Calculated properties

compound & symmetry & case & theory & V/N [A^3/atom] & expt. \\
\hline
hcp Al & - & - & EAM (force field) & 17 & Al (Fm-3m): volume 16.60 Å³/atom (diffraction) \\
CaF2-type NiSi2 & - & at 15 GPa & GGA-PBEsol & 12 & NiSi2 (Fm-3m) at ambient pressure: volume 13.17 Å³/atom (diffraction) \\
ordered InP0.75As0.25 & I-42m & - & GFN1-xTB (tight binding) & 27 & - \\
CuLi2Sb & F-43m & - & DFT-LDA & 15 & - \\
zincblende BeS & - & -0.5% uniaxial strain along [110] & rSCAN & 14 & - \\
ordered Zr0.5Ti0.5N & P4/mmm & 1 + 1 superlattice & MACE-MPA-0 (machine-learned potential) & 11 & - \\
Cd4TeSe3 & Cm & - & GGA-PBEsol & 30 & - \\
C15 V2Ta & - & at 4 GPa & SevenNet-l3i5 (machine-learned potential) & 15 & V2Ta (Fd-3m) at ambient pressure: volume 15.29 Å³/atom (diffraction) \\
hafnon (HfSiO4) & - & at 12 GPa & PET-OMAD-S (machine-learned potential) & 10 & HfSiO4 (I41/amd) at ambient pressure: volume 10.73 Å³/atom (diffraction) \\
hexagonal close-packed Re & - & at 5 GPa & rev-vdW-DF2 & 15 & Re (P63/mmc) at ambient pressure: volume 14.71 Å³/atom (diffraction) \\
ordered BeSe0.5S0.5 & P-4m2 & - & PET-MAD-S 1.6+D3(BJ) (machine-learned potential) & 16 & - \\
bcc Rb & - & - & DFT-LDA & 77 & volume 88.56 Å³/atom (90 K, diffraction) \\
ScInAlN3 & P3m1 & +2% uniaxial strain along [0001] & DFT-LDA & 11 & - \\
ZnSe & - & -0.75% biaxial strain in the (001) plane & Stillinger-Weber (force field) & 23 & unstrained ZnSe (F-43m): volume 22.76 Å³/atom (diffraction) \\
Li2MgAg3 & P-3m1 & - & GGA-PBEsol & 16 & - \\
fluorite-type Al2Pt & - & - & revPBE & 18 & volume 17.20 Å³/atom (diffraction) \\